GGA-PBEsol predicts that Li4AsCl (R-3m, rhombohedral) has an elastic constant C33 of 29.40 GPa, an elastic constant C44 of 10.89 GPa and a hole mass (harmonic mean over directions) of 0.329 m_e. r²SCAN predicts that BaSbPO2 (P4/mmm) has an elastic constant C33 of 185.3 GPa, an elastic constant C44 of 41.06 GPa, a Poisson's ratio (Hill average) of 0.238, a longitudinal speed of sound in a polycrystal of 5.407 km/s, a transverse speed of sound in a polycrystal of 3.170 km/s and an elastic Debye temperature of 397.2 K. GGA-PBE predicts that Mn3CdLi2O8 (R-3m, rhombohedral) has an elastic constant C33 of 123.5 GPa, an elastic constant C44 of 26.47 GPa and a largest spin moment on one atom of 2.473 μB. LDA gives Co (Fm-3m, cubic) (remark: doubtful) an elastic constant C33 of 487.8 GPa, an elastic constant C44 of 250.1 GPa, a highest zone-centre vibration of the computed cell of 307.8 cm⁻¹, a Poisson's ratio (Hill average) of 0.248, a longitudinal speed of sound in a polycrystal of 7.559 km/s and a transverse speed of sound in a polycrystal of 4.374 km/s. Experimentally, it has a C44 of 92 GPa (298 K) and a Poisson's ratio of 0.337 (β (fcc), 298 K). Experimentally, Co (P63/mmc) has a longitudinal speed of sound of 5.88 km/s (293 K). Experimentally, Co (hcp, P63/mmc) has a transverse speed of sound of 3037 m/s (polycrystal). PBEsol+D3(BJ) predicts that HgCd2Te3 (P3m1, trigonal) has an elastic constant C33 of 73.63 GPa, an elastic constant C44 of 9.99 GPa, a Poisson's ratio (Hill average) of 0.384, a longitudinal speed of sound in a polycrystal of 3.127 km/s, a transverse speed of sound in a polycrystal of 1.356 km/s and an elastic Debye temperature of 142.6 K. GGA-PBEsol predicts that CuKO (I4/mmm, tetragonal) has an elastic constant C33 of 63.71 GPa, an elastic constant C44 of 8.44 GPa, a Poisson's ratio (Hill average) of 0.314, a longitudinal speed of sound in a polycrystal of 3.992 km/s, a transverse speed of sound in a polycrystal of 2.080 km/s and an elastic Debye temperature of 258.1 K. GFN1-xTB (tight binding) predicts that NbW2MoS8 (P-6m2) (remark: doubtful: it relaxed to a cell whose proportions differ from the given one's by over 8%) has an elastic constant C33 of 87.93 GPa, an elastic constant C44 of 7.18 GPa and a Poisson's ratio (Hill average) of 0.299. GGA-PBEsol gives ScInN2 (P3m1, trigonal) an elastic constant C33 of 158.4 GPa and an elastic constant C44 of 48.50 GPa. PBE+D3(BJ) gives Janus PtSSe an elastic constant C33 of 52.91 GPa and an elastic constant C44 of 49.48 GPa. LDA predicts that wurtzite AlN has an elastic constant C33 of 373.8 GPa and an elastic constant C44 of 114.3 GPa. In experiments on AlN (P63mc), the C33 is 389 GPa (wurtzite, 298 K) and the C44 is 125 GPa. GGA-PBEsol predicts that Hg2Zn2S3Se (P3m1) has an elastic constant C33 of 119.3 GPa, an elastic constant C44 of 18.60 GPa, a Poisson's ratio (Hill average) of 0.349, a longitudinal speed of sound in a polycrystal of 3.811 km/s, a transverse speed of sound in a polycrystal of 1.836 km/s and an elastic Debye temperature of 216.1 K. GGA-PBEsol predicts that AlGaSc2O6 (R3, rhombohedral) has an elastic constant C33 of 252.7 GPa, an elastic constant C44 of 84.79 GPa, a Poisson's ratio (Hill average) of 0.300, a longitudinal speed of sound in a polycrystal of 8.152 km/s, a transverse speed of sound in a polycrystal of 4.361 km/s and an elastic Debye temperature of 668.6 K. LDA predicts that Al2CdSc4Mg (R-3m, rhombohedral) has an elastic constant C33 of 186.7 GPa and an elastic constant C44 of 39.90 GPa. GGA-PBE gives Sn3Si2C (I-4m2, tetragonal) an elastic constant C33 of 108.1 GPa, an elastic constant C44 of 50.84 GPa, a Poisson's ratio (Hill average) of 0.239, a Vickers hardness (empirical estimate) of 6.288 GPa, a longitudinal speed of sound in a polycrystal of 4.989 km/s and a transverse speed of sound in a polycrystal of 2.921 km/s. r²SCAN gives Cd5HgS5Se (P31m) an elastic constant C33 of 91.32 GPa, an elastic constant C44 of 13.88 GPa, a Poisson's ratio (Hill average) of 0.373, a longitudinal speed of sound in a polycrystal of 3.876 km/s, a transverse speed of sound in a polycrystal of 1.743 km/s and an elastic Debye temperature of 197.4 K. PBE+D3(BJ) gives Ga2TeSe (P-6m2) an elastic constant C33 of 38.60 GPa and an elastic constant C44 of 9.65 GPa.